{"compound": "PdSn4", "space_group": "Ccce", "method": "r²SCAN+D3(BJ)+SOC", "ΔEf [eV atom⁻¹]": -0.2, "experimental value": "formation enthalpy -135 kJ/mol"}
{"compound": "CaMg2Cu2", "space_group": "I4/mmm, #139", "method": "MACE-MPA-0 (machine-learned potential)", "ΔEf [eV atom⁻¹]": -0.1}
{"compound": "BaLa2Se3", "space_group": "P-3m1, #164", "system": "strained +2.4% in shear between [11-20] and [0001]", "method": "PET-MAD-S 1.6 (machine-learned potential)", "strain energy [meV per atom]": 2.563, "τ_shear [GPa]": 1.093}
{"compound": "BaSrNb2O6", "space_group": "Fm-3m", "system": "at 2.5 GPa", "method": "PET-OMat-S (machine-learned potential)", "atomic volume [Å³ per atom]": 14}
{"compound": "AgMnInTe3", "space_group": "P1", "system": "+3% biaxial strain in the (100) plane, other dimensions held", "method": "PBEsol", "magnetic moment [Bohr magnetons per atom]": 0.0}
{"compound": "ordered Ba0.5Ca0.5TiO3", "space_group": "R3, #146", "method": "G0W0+BSE", "binding energy E_bind of the lowest momentum-direct exciton [eV]": 1.175, "spectral position of the lowest-energy bright exciton [eV]": 4.498, "refractive index n at 589 nm with electron-hole interaction": 2.188}
{"compound": "ordered BeCd0.25Zn0.75Se2", "space_group": "P3m1, #156", "method": "HLE16", "reciprocal of the direction-averaged inverse hole effective mass [m_0]": 0.764}
{"compound": "B2CSe", "space_group": "I-42d", "method": "GW (G0W0@HSE06)", "computed bandgap energy [eV]": 1.9}
{"compound": "CsClF6", "space_group": "R-3m, #166", "system": "under uniaxial strain of -2% in the [11-20] direction", "method": "HISS", "computed minimum vertical band gap [eV]": 5.261, "strain energy [meV per atom]": 0.277, "axial stress under uniaxial loading (tensile positive) [GPa]": -0.204}
{"compound": "Nb3Co2Cu", "space_group": "P-3m1, #164", "system": "under uniaxial strain of -2% in the [11-20] direction", "method": "PBEsol", "density of states within about 0.2 eV of the Fermi energy [states/eV per atom]": 0.819, "strain energy [meV per atom]": 3.646, "axial stress under uniaxial loading (tensile positive) [GPa]": -4.185}
{"compound": "ordered Mg0.8Zn0.2S", "space_group": "I-4m2, #119", "method": "SevenNet-0 (machine-learned potential)", "elastic tensor component C44 [GPa]": 32.80, "Poisson's ratio (Voigt–Reuss–Hill average)": 0.316, "polycrystalline P-wave velocity [km s⁻¹]": 6.080, "polycrystalline transverse sound velocity [km s⁻¹]": 3.152, "Debye temperature derived from elastic moduli [K]": 371.9}
{"compound": "TlYTe2", "space_group": "R3m", "method": "LDA", "atomic volume [Å³ per atom]": 32}